DFT results

Compound	Symmetry	Theory	Result	experiment
LaIn3	Pm-3m, No. 221	PET-OMat-S (machine-learned potential)	shear modulus (Hill average) 25.10 GPa; Young's modulus (Hill average) 64.06 GPa; elastic constant C11 79.17 GPa; elastic constant C12 31.98 GPa; elastic constant C44 26.15 GPa	-
Ta2VC3	C2/c, No. 15	PET-OMat-S (machine-learned potential)	shear modulus (Hill average) 175.1 GPa; Young's modulus (Hill average) 437.5 GPa; highest zone-centre vibration of the computed cell 734.8 cm⁻¹; energy relative to the Immm order -3.165 meV/atom; Poisson's ratio (Hill average) 0.250; longitudinal speed of sound in a polycrystal 6.701 km/s	-
HgZnSTe	R3m, No. 160	Stillinger-Weber (force field)	shear modulus (Hill average) 23.38 GPa; Young's modulus (Hill average) 63.05 GPa; elastic constant C11 106.3 GPa; elastic constant C12 56.68 GPa; elastic constant C13 48.86 GPa; elastic constant C33 102.2 GPa	-
hexagonal Laves phase CaMg2	-	PET-OMat-S (machine-learned potential)	shear modulus (Hill average) 13.69 GPa; Young's modulus (Hill average) 35.56 GPa; elastic constant C11 51.33 GPa; elastic constant C12 22.62 GPa; elastic constant C13 16.93 GPa; elastic constant C33 49.91 GPa	shear modulus = 21.3 GPa (Voigt average from measured stiffnesses), C11 = 56.25 GPa (hexagonal, single crystal, 298 K, adiabatic), C12 = 15.9 GPa (hexagonal, single crystal, 298 K, adiabatic), C13 = 15 GPa, C33 = 65.5 GPa (single crystal, single-crystal measurement)
scandium orthoborate	Pmmn, No. 59	MACE-MPA-0 (machine-learned potential)	shear modulus (Hill average) 31.35 GPa; Young's modulus (Hill average) 87.01 GPa; Poisson's ratio (Hill average) 0.388; longitudinal speed of sound in a polycrystal 7.323 km/s; transverse speed of sound in a polycrystal 3.135 km/s; elastic Debye temperature 477.1 K	-
Ti2PtPdSi4	Pm	PET-MAD-S 1.6 (machine-learned potential)	shear modulus (Hill average) 40.69 GPa; Young's modulus (Hill average) 111.4 GPa; Poisson's ratio (Hill average) 0.369; longitudinal speed of sound in a polycrystal 5.248 km/s; transverse speed of sound in a polycrystal 2.393 km/s; elastic Debye temperature 326.4 K	-
magnesium dibromide	P6_3/mmc, No. 194	PET-OMat-S (machine-learned potential)	shear modulus (Hill average) 8.88 GPa; Young's modulus (Hill average) 24.11 GPa	-
InGaSeTe	R3m, No. 160	PBE+D3(BJ)	shear modulus (Hill average) 14.38 GPa; Young's modulus (Hill average) 36.57 GPa; elastic constant C11 62.51 GPa; elastic constant C12 17.89 GPa; elastic constant C13 13.48 GPa; elastic constant C33 35.47 GPa	-